With r2SCAN, we obtain for an isolated sheet of MoTlOI₄ (No. 5) (1L) (remark: not the ground state) a largest spin moment on one atom of 0.480 μB.
With HSEsol, we obtain for GdLa₂O₃ (101̄0) (No. 164) (thickness t = 9.2 Å) (remark: doubtful: the result may have an error that comes from the set-up or the analysis) a largest spin moment on one atom of 6.991 μB.
Calculations on the (11-20) surface of La2CoNiO6 (R-3) (10.9 Å film) with r2SCAN yield a largest spin moment on one atom of 2.278 μB.
With HISS, we obtain for MnSe₂O₅ (No. 15) a largest spin moment on one atom of 4.483 μB.
With PBEsol, we obtain for MgVO₃ (010) (No. 63) (thickness t = 10.1 Å) a largest spin moment on one atom of 0.782 μB.
Calculations on Rb₂Co₂NiS₄ (110) (No. 69) (thickness t = 4.9 Å) with r2SCAN yield a largest spin moment on one atom of 1.867 μB.
With optB88-vdW, we obtain for CsScMnBr6 (P312) a largest spin moment on one atom of 4.486 μB.
Calculations on caesium nickel bromide (112̄0) (No. 194) (thickness t = 14.8 Å) with HSE06 yield a largest spin moment on one atom of 1.650 μB.
With r2SCAN, we obtain for a neutral Ga vacancy defect (v(Ga)) (next to 1 As and 3 Sb) in In₅Ga₂AsSb₆ (No. 8) (42-atom simulation cell) a largest spin moment on one atom of 0.186 μB.
With HSE06, we obtain for β-manganese(IV) oxide (No. 136) a largest spin moment on one atom of 2.514 μB. Measurements on it find an ordered moment of 2.34 μB (for Mn).
Calculations on In₁₈Ga₆SbSe₂₃ (No. 157) with r2SCAN+D4 (remark: doubtful) yield a largest spin moment on one atom of 0.034 μB.
Calculations on the (11-20) surface of NaCrSe2 (R3m) (3.7 Å film) with r2SCAN yield a largest spin moment on one atom of 3.080 μB.
With HSE06, we obtain for vanadyl molybdate (No. 85) a largest spin moment on one atom of 0.970 μB. In the lab, it shows an ordered moment of 0.41 μB (for V, 2 K, neutron powder diffraction).
Calculations on a neutral Br interstitial (Brᵢ) in iron(III) oxide bromide (No. 13) (24-atom simulation cell) with HSE06 yield a largest spin moment on one atom of 4.013 μB.
Calculations on K₂MnI₅ (100) (No. 107) (thickness t = 12.5 Å) with PBEsol yield a largest spin moment on one atom of 3.817 μB.
Calculations on Rb₂KMnF₆ (No. 87) with WC yield a largest spin moment on one atom of 3.619 μB.